Task: estimate the DFT (r2SCAN) result for YTaB4 in Pbam.
Answer: K0 216 GPa

Q: What does r2SCAN+rVV10 give for Na2SnBi3 in Pmn21?
A: The K0 is 26 GPa.

Task: estimate the DFT (r2SCAN) result for alpha-titanium silicon carbide.
Answer: K0 193 GPa
Experiment gives it a bulk modulus of 206 GPa (diamond-anvil cell XRD).

Task: estimate the r2SCAN+D4 result for Nb2Si2P5 in R3m.
Answer: K0 57 GPa

Task: estimate the r2SCAN+U result for Dy7ScMo6O30 in R-3 (NM calculation).
Answer: K0 156 GPa

Q: What does DFT (r2SCAN) give for MgHfO2F2 in Cmmm?
A: The K0 is 146 GPa.

Q: What does r2SCAN+rVV10 give for potassium pentavanadate in P-1?
A: The K0 is 26 GPa.

Q: What does r2SCAN+rVV10 give for sulfur tetrafluoride in Fdd2?
A: The K0 is 8 GPa.

Task: estimate the DFT (r2SCAN) result for ReGe2 in C2/m.
Answer: K0 172 GPa

Task: estimate the DFT (r2SCAN) result for KCuZn12 in Fm-3c.
Answer: K0 80 GPa

Q: What does r2SCAN+rVV10 give for Cd11Ge2Te11 in Pmm2?
A: The K0 is 43 GPa.

Q: What does DFT (r2SCAN) give for Sc5As4Se in Immm?
A: The K0 is 91 GPa.

Q: What does DFT (r2SCAN) give for Nb2Ge in Fddd?
A: The K0 is 189 GPa.

Q: What does r2SCAN+U give for Hf3V4O16 in P-1 (NM calculation)?
A: The K0 is 149 GPa.

Task: estimate the DFT (r2SCAN) result for Ac2Ge2O7 in P212121.
Answer: K0 83 GPa

Task: estimate the DFT (r2SCAN) result for CuBS2 in Pna21.
Answer: K0 121 GPa

Q: What does DFT (PBEsol) give for Sc10MoN11 in C2/m?
A: The K0 is 227 GPa.

Task: estimate the r2SCAN+rVV10 result for KNaAl2Sb8 in Pm.
Answer: K0 26 GPa

Q: What does DFT (r2SCAN) give for BaNd2MnSeS4 in C2/m?
A: The K0 is 61 GPa.

Q: What does DFT (PBEsol) give for B4CN2 in I41/amd?
A: The K0 is 319 GPa.

Q: What does DFT (r2SCAN) give for Ba2TlBi2 in Immm?
A: The K0 is 29 GPa.

Task: estimate the DFT (r2SCAN) result for Y8AuP3S4 in R-3m.
Answer: K0 89 GPa

Task: estimate the DFT (r2SCAN) result for SnBrF in Pna21.
Answer: K0 12 GPa

Task: estimate the r2SCAN+rVV10 result for K2Ge2Se3 in C2/m.
Answer: K0 27 GPa

Q: What does r2SCAN+U+rVV10 give for Mg2TiCl6 in Pnnm?
A: The K0 is 43 GPa.

Q: What does DFT (PBEsol) give for Zr6NbN8 in Fm-3m?
A: The K0 is 245 GPa.

Task: estimate the DFT (r2SCAN) result for YHfN2 in Pmmn.
Answer: K0 221 GPa

Task: estimate the r2SCAN+rVV10 result for Ta2Nb2C3S2 in P-3m1.
Answer: K0 116 GPa

Q: What does DFT (r2SCAN) give for Pt4InBi3 in P-6m2?
A: The K0 is 121 GPa.

Task: estimate the r2SCAN+rVV10 result for Pd2P3S in P21.
Answer: K0 139 GPa

Task: estimate the DFT (LDA) result for YCu2Ga in Fm-3m.
Answer: K0 114 GPa

Q: What does DFT (r2SCAN) give for Mg4HfN4 in P2/m?
A: The K0 is 135 GPa.